1. SrPbScOsO6 [Cm]: DFT-r2SCAN average volume per atom 12.9 Å³/atom
2. Cu3BS3 [Cc]: DFT-r2SCAN average volume per atom 15.4 Å³/atom
3. Cs2P3 [Fmmm, No. 69]: r²SCAN+rVV10 average volume per atom 35.0 Å³/atom; vs experiment: volume 35.29 Å³/atom (diffraction)
4. ordered Ge0.5Si0.5F4 [P-43m, No. 215]: rev-vdW-DF2 average volume per atom 16.4 Å³/atom
5. La2InGa2 [Cmmm, No. 65]: DFT-r2SCAN average volume per atom 26.5 Å³/atom
6. PrZn3As3 [P63/mmc, No. 194]: DFT-r2SCAN average volume per atom 22.2 Å³/atom
7. KTaSe3 [P21]: DFT-r2SCAN average volume per atom 28.5 Å³/atom
8. CCl2F2 [Fdd2]: r²SCAN+rVV10 average volume per atom 18.8 Å³/atom
9. BaGd2PtO5 [P4/mbm, No. 127]: DFT-PBE average volume per atom 14.7 Å³/atom; vs experiment: volume 14.40 Å³/atom (diffraction)
10. Na2CuAuBr6 [P1, No. 1]: r²SCAN+rVV10 average volume per atom 27.3 Å³/atom
11. Na2AgI4 [C2/m]: DFT-r2SCAN average volume per atom 34.2 Å³/atom
12. RbZnAs [P63/mmc, No. 194]: r²SCAN+rVV10 average volume per atom 27.8 Å³/atom